DFT results

| compound | space group | system | theory | remark | volume per atom [Å3/atom] | measured |
|---|---|---|---|---|---|---|
| GaInSbAs | Pmm2 | - | GGA-PBEsol | - | 28.3 | - |
| tetragonal BaZnGa2Al | I-4m2, #119 | - | PET-MAD-S 1.6 (machine-learned potential) | - | 22.2 | - |
| orthorhombic MgHg2SeTe2 | Immm, #71 | - | r²SCAN | - | 26.5 | - |
| L12 Ni3Sn | Pm-3m | - | LDA | - | 12.0 | volume 13.03 Å³/atom (diffraction) |
| simple cubic elemental antimony | - | - | MACE-MPA-0 (machine-learned potential) | - | 30.0 | volume 31.55 Å³/atom (diffraction) |
| Mo3S4Te2 | P3m1 | -1% biaxial strain in the (0001) plane | HSE06+D3(BJ) | - | 18.8 | - |
| monoclinic AgNCO | Cm, #8 | - | rev-vdW-DF2 | - | 14.3 | - |
| Sc3Se2S2 | C2/m | +2% uniaxial strain along [010] | GGA-PBEsol | - | 21.7 | - |
| monoclinic ordered Hf1.5Zr0.5Ni2GaSb | C2, #5 | +2.4% uniaxial strain parallel to [001] | r²SCAN | - | 17.9 | - |
| monoclinic ordered In0.5Al0.5Se0.25S0.75 | Cm, #8 | ordered, space group Cm, 40% unlike pairs | GGA-PBEsol | - | 25.7 | - |
| monoclinic Cu2HgGeSeTe3 | Cm, #8 | -2.4% (001) biaxial strain | CHGNet 0.3.0 (machine-learned potential) | - | 27.8 | - |
| rhombohedral In4N2PSb | R3m, #160 | - | rev-vdW-DF2 | - | 21.9 | - |
| orthorhombic tungstia | Pbcn, #60 | - | r²SCAN | - | 13.5 | WO3 (P21/c): volume 13.22 Å³/atom (diffraction) |
| orthorhombic ordered Hf0.25Ti0.75O2 | Immm, #71 | - | GFN1-xTB (tight binding) | - | 9.7 | - |
| RbBrF | I4/mmm | - | GGA-PBEsol | - | 26.2 | - |
| orthorhombic CrPSiO | Pmc2_1, #26 | - | GGA-PBEsol | not the ground state | 16.1 | - |
| tetragonal trilead tetraoxide | P4_2/mbc, #135 | +2% (100) biaxial strain | GGA-PBEsol | - | 18.6 | unstrained Pb3O4 (P42/mbc): volume 18.20 Å³/atom (293 K, diffraction) |
| tetragonal La2MnAlO6 | P4/mmm, #123 | - | MACE-MPA-0 (machine-learned potential) | - | 11.7 | - |
| Co5BiO8 | R-3m | - | PBE+U | - | 11.6 | - |
| monoclinic ordered Cs0.5Rb0.5O | C2/c, #15 | - | GGA-PBEsol | - | 23.5 | - |
| monoclinic ordered AgInS0.5Te1.5 | C2, #5 | 3 GPa | r²SCAN | - | 29.2 | - |
| orthorhombic CFN | Pmmn, #59 | - | rVV10 | doubtful | 16.9 | - |
| tetragonal Fe3GaTl2 | P4/mmm, #123 | - | GGA-PBEsol | - | 15.4 | - |
| RbTaO3 | Pm-3m | - | GGA-PBEsol | - | 13.1 | RbTaO3 (C2/m): volume 16.53 Å³/atom (diffraction) |
| TaMoRh8 | Cmmm | +1% biaxial strain in the (001) plane | GGA-PBEsol | - | 14.2 | - |
| orthorhombic ordered CaMgSi0.5Ge0.5 | Pmn2_1, #31 | - | r²SCAN | - | 22.9 | - |
| C20H12N4NiS8 | P-1 | at 4 GPa | rVV10 | - | 10.6 | C20H12N4NiS8 (P-1) at ambient pressure: volume 13.13 Å³/atom (293 K, diffraction) |
| rhombohedral Hg4Zn3Se2Te5 | R3m, #160 | - | r²SCAN | - | 30.8 | - |
| Sr4NbSb3O14 | Cm | +1% biaxial strain in the (001) plane | GGA-PBEsol | - | 14.2 | - |
| tetragonal ordered GaP0.875Sb0.125 | I-42m, #121 | - | PET-OMAD-S (machine-learned potential) | - | 21.0 | - |
| corundum-type Mg4Ta2O9 | P-3c1 | +3% biaxial strain in the (11-20) plane | SevenNet-0 (machine-learned potential) | - | 11.5 | unstrained Mg4Ta2O9 (P-3c1): volume 10.82 Å³/atom (diffraction) |
| tetragonal CuBeSe2 | I-42d, #122 | - | r²SCAN | - | 18.7 | - |